iridium nickel silicide IrNi3Si4 (Pm), ε_biax = +0.75% in the (010) plane | GGA-PBEsol | atomic volume 12.5 Å³ per atom
ZrO2 (P42/nmc) | revPBE | atomic volume 11.8 Å³ per atom; vs lab value: volume 11.16 Å³/atom (diffraction)
MnCoPd2 (Pmmm), +2.4% biaxial strain in the (100) plane | GGA-PBEsol | N(E) within ~0.2 eV of EF 0.877 states/eV per atom | Fermi velocity averaged over the Fermi surface 3.037 10⁵ m/s | electron spin polarization in an energy window around EF -63.67 % | largest single-site spin moment (m_max) 3.791 μ_B
MoSi3C4 (Cm), -3% uniaxial strain along [001], other dimensions held | GGA-PBE | elastic strain energy 12.62 meV per atom | uniaxial tensile stress (negative in compression) -12.12 GPa
hafnium vanadium tungsten nitride HfV2WN2 (P4mm) | PET-OMat-S (machine-learned potential) (remark: without LO-TO splitting) | highest-frequency Γ mode without LO–TO splitting 625 1/cm
CdCu2O3 (P3m1) | SevenNet-l3i5 (machine-learned potential) | atomic volume 13.5 Å³ per atom
Au-In-Bi compound Au3InBi (P2/m), ε_biax = -1% in the (001) plane | GGA-PBEsol (remark: doubtful) | elastic strain energy 1.034 meV per atom
Li2SrTaNbO7 (Cmmm) | GGA-PBEsol | total energy with respect to the I4mm-ordered phase 0.283 meV per atom
yttrium germanide YGe2 (P6/mmm) | revTPSS | total DOS at the Fermi energy 0.457 states/eV per atom | Fermi velocity averaged over the Fermi surface 7.331 10⁵ m/s
tantala (Ta2O5) (Cmmm), ε_biax = -1% in the (100) plane | GGA-PBEsol | computed Eg (direct) 2.685 eV; vs lab value: unstrained Ta2O5 (Amm2): band gap 4.0 eV (powder, diffuse reflectance)
magnesium cadmium zinc oxide MgCdZn2O4 (Pmm2) | DFT-LDA | electron effective mass m* 0.17 m₀
GeSi5C5Sn (R3), ε_biax = +2% in the (0001) plane | GGA-PBE | lattice parameter a 5.843 Å | lattice parameter c 16.25 Å | crystal density 4.062 g cm⁻³ | mean nearest-neighbour distance 1.983 Å | shortest Sn–X distance (X in the first shell) 2.227 Å | longest Sn–X distance (X = first-shell neighbor) 2.304 Å
R8 silicon | AM05 | atomic volume 17.9 Å³ per atom; vs lab value: Si (Fd-3m): volume 20.02 Å³/atom (300 K, diffraction)
indium gallium aluminum selenide InGaAl2Se6 (R3) | MACE-MPA-0+D3(BJ) (machine-learned potential) | atomic volume 21.6 Å³ per atom
scandium aluminum oxide ScAl3O6 (R3), ε_biax = -0.5% in the (0001) plane | DFT-LDA (remark: doubtful) | mh* (harmonic average over directions) 2.646 m₀
NbWTi2O8 (Pm), -1.5% biaxial strain in the (001) plane | PET-OMat-S (machine-learned potential) | elastic strain energy 3.794 meV per atom | mean in-plane stress σ∥ (positive = tensile) -3.413 GPa
scandium zinc aluminum carbide ScZnAlC2 (P-4m2), at a pressure of 4 GPa | HSE06 hybrid DFT | computed band gap Eg 1.42 eV
Cd4SeTe3 (Pmm2) | AM05 | atomic volume 32.7 Å³ per atom
Sc4GeO8 (C2/m), on the lattice of Ga4GeO8 | GGA-PBEsol | mh* (harmonic average over directions) 1.905 m₀
Sn5Ge3Si2 (Cm), ε_biax = +1% in the (001) plane | GGA-PBE | elastic strain energy 1.537 meV per atom | mean in-plane stress σ∥ (positive = tensile) 0.931 GPa
CaSnPbCl6 (P312), -2.4% biaxial strain in the (0001) plane | HSE06@PBE | computed band gap Eg 3.90 eV
tungsten tin sulfide WSnS4 (Imma) | r2SCAN meta-GGA | lattice parameter a 6.772 Å | unit cell dimension b 7.609 Å | lattice parameter c 10.66 Å | crystal density 5.208 g cm⁻³ | mean nearest-neighbour distance 2.436 Å | shortest Sn–X distance (X in the first shell) 2.621 Å
copper iron phosphide CuFeP (P-62m) | GGA-PBE | atomic volume 12.0 Å³ per atom
lanthanum yttrium oxide (LaYO3) (P21/m) | PBE0@PBE | computed Eg (direct) 6.701 eV